ZnSb2O3Cl2 (Pnma): calculated and measured properties

Volume. Calculations give 19.16 Å³/atom with r2SCAN+D4, 18.95 Å³/atom with r2SCAN+rVV10 and 19.19 Å³/atom with optB86b-vdW. Measurements give 19.29 Å³/atom (298 K, diffraction).